Crystal  Space group  Case  lab value  Theory  Result
monoclinic Sr2MgO2I2  C2/m, #12  -  -  GGA-PBEsol  density 4.764 g/cm³; mean distance to the nearest neighbour 2.409 Å; lattice constant a 12.11 Å; lattice constant b 4.087 Å; lattice constant c 8.114 Å; β of the conventional cell 122.6 °
hexagonal HfMnC  P-62m, #189  (0001)-plane biaxial strain: -0.8%  -  OFR2  calculated band gap 0.00 eV
orthorhombic HoSCl  Pmmn, #59  under uniaxial strain of +1.5% in the [001] direction  -  EV93  net moment 1.33 μB/atom
orthorhombic SeO2  P2_12_12_1, #19  applied [100]–[001] shear of +2.4%  -  r²SCAN+D3(BJ)  calculated band gap 3.74 eV
SiGeO4  I-4  -  -  HSE06+BSE  binding energy of the lowest direct exciton 1.457 eV; energy of the lowest bright exciton 5.982 eV; refractive index at 589 nm with excitons 1.611
monoclinic Gd4SnPTe2  P2/m, #10  P2/m configuration, 46% heteroatomic pairs  -  GGA-PBEsol  lattice constant a 7.394 Å; lattice constant b 4.240 Å; lattice constant c 7.463 Å; density 7.766 g/cm³; mean distance to the nearest neighbour 2.953 Å
SnV2O6  C2/c  on the lattice of SnNb2O6  -  GGA-PBEsol  median energy of the optical transitions 3.323 eV
trigonal HfZrS4  P-3m1, #164  -  -  HSE06+D3(BJ)  mean electron mass 0.76 m_e
MgCd3S2Se2  R3m  +3% biaxial strain in the (0001) plane  -  HSE06 hybrid DFT  strain normal to the (0001) plane -2.372 %
monoclinic Hf2FeCo6  C2/m, #12  -  -  GGA-PBEsol  density of states within about 0.2 eV of the Fermi level 1.349 states/eV per atom; spin polarisation near the Fermi level -50.95 %; largest spin moment on one atom 1.888 μB
Fe2Pd3Ni3  Pmmm  -3% biaxial strain in the (001) plane, other dimensions held  -  DFT-LDA  net moment 1.10 μB/atom
tetragonal TaZnAl2  P4/mmm, #123  -  -  DFT-LDA  density of states within about 0.2 eV of the Fermi level 0.460 states/eV per atom; mean Fermi velocity 5.813 10⁵ m/s
rhombohedral CdLa2MnO6  R-3, #148  -  -  AM05  largest spin moment on one atom 2.682 μB
cubic Lu6In2O  Fm-3m, #225  (001) biaxial strain, ε∥ = +2%, ε⊥ = 0  -  r2SCAN meta-GGA  density of states within about 0.2 eV of the Fermi level 0.909 states/eV per atom; energy relative to the unstrained cell 7.705 meV/atom; mean in-plane stress, positive in tension 3.065 GPa
trigonal ScAl3S4F4  P3m1, #156  at the lattice parameters of Al3GaS4F4  -  r²SCAN+D3(BJ)  shear modulus (Hill average) 13.41 GPa; Young's modulus (Hill average) 36.20 GPa; elastic constant C11 86.57 GPa; elastic constant C12 42.20 GPa; elastic constant C13 30.16 GPa
trigonal Pb3Hg2Zn3S8  P3m1, #156  -  -  GGA-PBEsol  hole mass (harmonic mean over directions) 0.384 m_e
TiWSe4  P2/m  -  -  rVV10  density of states within about 0.2 eV of the Fermi level 0.621 states/eV per atom; shear modulus (Hill average) 26.79 GPa; Young's modulus (Hill average) 66.72 GPa; Poisson's ratio (Hill average) 0.245
chalcopyrite LiInTe2  -  -  -  GGA-PBEsol  volume 32.4 Å³/atom
monoclinic Sc2In2P3F3  C2, #5  -  -  r2SCAN meta-GGA  mean electron mass 0.28 m_e
Ge3SSe3Te2  P3m1  -3.6% biaxial strain in the (0001) plane, other dimensions held  -  DFT-LDA  density of states within about 0.2 eV of the Fermi level 0.479 states/eV per atom
MgCd2Hg2Se5  R3m  -  -  EV93  mean electron mass 0.07 m_e
SrCa3O12  C2  -  -  optB88-vdW  hole mass (harmonic mean over directions) 2.142 m_e
tetragonal Li2UF8  I4/mmm, #139  -  -  r2SCAN meta-GGA  volume 12.3 Å³/atom
AgFeO2  P63/mmc  spins parallel  AgFeO2 (3-layer polytype, R-3m): optical gap 1.82 eV (powder, diffuse reflectance)  WC  calculated band gap 0.00 eV